When cubic NiO (nickel(II) oxide) (space group #225) is calculated with revPBE, the cell length a is 4.227 angstrom. In experiments on NiO (Fm-3m), a = 4.177 Å (298 K). We ran DD-RSH-CAM with spin-orbit coupling on monoclinic Nb3Se5Cl7 (space group #11) (on the r2SCAN+rVV10 structure) and found that its calculated bandgap energy is 2.7 eV. Experimentally, it has a band gap of 1.49 eV (monoclinic, 300 K). When Heusler Pd2MnSn is calculated with HSE, the spin moment per Mn atom is 4.42 μB. In experiments on it, the ordered moment is 4.23 μB (for Mn, magnetic and neutron diffraction study). We ran rVV10 on rhombohedral Ba3V2O8 (barium orthovanadate) (space group #166) and found that its volume is 16 A^3/atom. In experiments on it, the volume is 15.79 Å³/atom (diffraction). We ran r2SCAN+rVV10 on chalcopyrite ZnSnP2 (space group I-42d) and found that its heat of formation is -0.3 eV per atom. In experiments on it, the formation enthalpy is -86.6 kJ/mol, or -0.224 eV/atom. When cubic Dy3Ga5O12 (dysprosium gallium garnet) (space group #230) is calculated with PBE0 (remark: of the electrons alone, at long wavelengths), the refractive index is 1.91 and the optical birefringence is 0.000. We ran BLYP on tetragonal rubidium dihydrogen phosphate and found that its heat of formation is -1.8 eV per atom. Experimentally, it has a formation enthalpy of -1562.9 kJ/mol, or -2.0248 eV/atom (298 K). We ran r²SCAN on Cs2Hg3S4 (space group Ibam) and found that its heat of formation is -0.7 eV per atom. When rock-salt calcium telluride (space group #225) is calculated with LDA, the elastic constant C33 is 104 GPa, the elastic constant C44 is 19.9 GPa and the elastic constant C66 is 19.9 GPa. We ran HSE on tetragonal Li2TiGeO5 (space group #129) and found that its calculated bandgap energy is 5.6 eV. We ran r2SCANh on rutile zinc fluoride (space group #136) and found that its highest Γ-point phonon frequency including LO-TO splitting is 528 cm-1. When orthorhombic barium carbonate (space group #62) is calculated with revTPSS, the calculated bandgap energy is 4.8 eV. When Ba3Tb2P4S16 (space group Pbcn) is calculated with rev-vdW-DF2, the heat of formation is -1.3 eV per atom. We ran revPBE+D3 on tetragonal InPS4 (space group #82) and found that its cell length a is 5.493 angstrom and its c is 9.105 angstrom. In the lab, InPS4 (I-4) shows a = 5.59 Å (tetragonal). We ran vdW-DF2 on orthorhombic IrGe (space group #62) and found that its volume is 18 A^3/atom. Measurements on it find a volume of 15.37 Å³/atom (diffraction). We ran revPBE+D3 on rock-salt AgCl (space group Fm-3m) and found that its elastic constant C33 is 73.9 GPa, its elastic constant C44 is 3.5 GPa and its elastic constant C66 is 3.5 GPa. When it is measured, the C44 is 6.24 GPa (NaCl type, single crystal, 300 K, adiabatic). We ran QSGW on tetragonal Na3WO4Cl (space group #129) (on the r2SCAN structure) and found that its calculated bandgap energy is 9.2 eV. We ran revPBE+D3 on manganese titanate-I (remark: D3 may have made this false; in its own antiferromagnetic order) and found that its total magnetic moment per atom is 0.0 Bohr magnetons per atom. We ran LAK on tetragonal pentavanadium trisilicide and found that its spin moment per V atom is 0.83 μB. We ran r2SCAN+D4 on tetragonal MnSn2 (manganese distannide) (space group #140) and found that its heat of formation is 0.0 eV per atom. Experimentally, it has a formation enthalpy of -27.4 kJ/mol (tetragonal, 298 K). We ran r2SCAN0 on tetragonal EuIr2Si2 (space group #139) and found that its total magnetic moment per atom is 1.4 Bohr magnetons per atom. When orthorhombic CaCl2 (space group Pnnm) is calculated with optB86b-vdW, the volume is 27 A^3/atom. In the lab, it shows a volume of 28.09 Å³/atom (diffraction). When wurtzite-stannite Cu2CdGeS4 (space group Pmn21) is calculated with vdW-DF-cx, the heat of formation is -0.4 eV per atom. When beta-potassium sulphate is calculated with optB88-vdW, the bulk modulus is 36 GPa. We ran r2SCAN+D4 on Rb2TeI6 (space group Fm-3m) and found that its calculated Eg (direct) is 1.82 eV. We ran r²SCAN on FeGe2 (space group I4/mcm) and found that its spin moment per Fe atom is 2.10 μB. Experiment gives it an ordered moment of 1.2 μB (for Fe). We ran GGA-PBEsol on cubic RbOs2O6 (space group #227) and found that its longitudinal velocity of sound is 5.95 km s⁻¹, its transverse sound velocity vt is 3.46 km s⁻¹ and its θD is 469 K. In the lab, it shows a Debye temperature of 230 K (beta-pyrochlore, powder, 1 K, calorimetric, specific heat). We ran LDA on Ca2Ta2O7 (space group C2) and found that its volume is 12 A^3/atom. In the lab, Ca2Ta2O7 (Fd-3m) shows a volume of 12.67 Å³/atom (diffraction). We ran HSE on cubic Bi4Si3O12 (bismuth orthosilicate) (space group #220) and found that its bulk modulus is 56 GPa. When Laves phase CsBi2 is calculated with SCAN, the cell length a is 9.688 angstrom. In experiments on it, a = 9.746 Å (C15). When zinc aluminate spinel (space group #227) is calculated with vdW-DF-cx, the elastic constant C33 is 287 GPa, the elastic constant C44 is 139 GPa and the elastic constant C66 is 139 GPa. As measured, it has a C44 of 139 GPa (spinel, single crystal, 298 K, Brillouin scattering). We ran OFR2 on A15 V3Sn (space group #223) and found that its cell length a is 4.919 angstrom. Experimentally, it has a = 4.98 Å (diffraction).